MS-PBEl predicts that RhFe₇Re₄Si₄ in P4̄3m has a magnetic moment of 0.65 μB/atom. DFT-PBEsol gives InAl3N3As in Cm a density of states within about 0.2 eV of the Fermi level of 0.178 states/eV per atom. DFT-HSE06 predicts that chalcopyrite SnZnSb₂ ((110) biaxial strain, ε∥ = -3%, ε⊥ = 0) has a mean distance to the nearest neighbour of 2.637 Å, a shortest distance from Sn to its first shell of neighbours of 2.768 Å and a longest distance from Sn to its first shell of neighbours of 2.784 Å. DFT-HSE06 gives TaRu in Cmcm a formation energy of -0.40 eV/atom. DFT-PBEsol gives an atomically thin sheet of GeBiSbTe₄ (biaxial in-plane strain ε = +2.4%) an energy relative to the unstrained cell of 7.914 meV/atom and a mean in-plane stress, positive in tension of 2.412 N/m. DFT-r2SCAN predicts that Mg₄SSe₂Te in C2 (remark: doubtful) has a hole mass (harmonic mean over directions) of 1.331 m_e. PET-MAD-S 1.6+D3(BJ) (machine-learned potential) gives TaCs₃O₄ in Imm2 a lowest optical phonon at the zone centre (negative if imaginary) of -52.71 cm⁻¹. DD-RSH-CAM gives AlIn₂TeSe₂ in Cm a calculated band gap of 1.77 eV. DFT-HSE06 gives Ru₆ZrSi₅ in Cmmm a volume of 13.0 Å³/atom. DFT-PBEsol predicts that BiSnK in P6₃mc has a shear modulus (Hill average) of 12.11 GPa, a Young's modulus (Hill average) of 30.51 GPa, an elastic constant C11 of 42.48 GPa, an elastic constant C12 of 16.56 GPa, an elastic constant C13 of 12.82 GPa and an elastic constant C33 of 27.12 GPa. SevenNet-0 (machine-learned potential) gives Tl₃KI₄ in Cmmm (remark: without LO-TO splitting) a highest zone-center phonon of 87 cm-1. DFT-HSE06 predicts that scheelite-type VYO₄ (biaxial ε∥ = +1.2%, (100) plane) has a calculated smallest direct gap of 4.460 eV, an energy relative to the unstrained cell of 2.204 meV/atom and a mean in-plane stress, positive in tension of 2.606 GPa. In the lab, unstrained VYO4 (zircon, I41/amd) shows a band gap of 3.8 eV (single crystal, optical absorption and reflectance).